Simulation summary

Within PET-OMat-S (machine-learned potential), Mn3Ir intermetallic (Pm-3m) is found to have a mean atomic volume of 12.6 Å³/atom.
Within r2SCAN, the sodium iridium sulfide NaIrS2 (P-3m1) is found to have a mean atomic volume of 17.9 Å³/atom.
the sodium strontium lanthanum sulfide NaSr2LaS4 (P2/m) was studied in MS0, where its mean atomic volume equals 26.5 Å³/atom.
Within HSE06, MgIr2Ga intermetallic (P4/mmm) (+1.5% isotropic strain within the (100) plane) is found to have a mean atomic volume of 14.3 Å³/atom.
Within AM05, RaCaSeTe (R3m) is found to have a mean atomic volume of 35.1 Å³/atom.
ZrSc2Fe3Pt6 intermetallic (C2/m) was studied in r2SCAN, where its mean atomic volume equals 15.4 Å³/atom.
Experimentally, unstrained AgIn2 (I4/mcm) has a volume of 22.17 Å³/atom (diffraction). Within PBEsol, phi-AgIn2 (I4/mcm) (-1.5% biaxial strain in the (110) plane) is found to have a mean atomic volume of 21.6 Å³/atom.
Within r2SCAN, the titanium tantalum niobium carbide TiTaNb2C2 (P3m1) is found to have a mean atomic volume of 13.8 Å³/atom.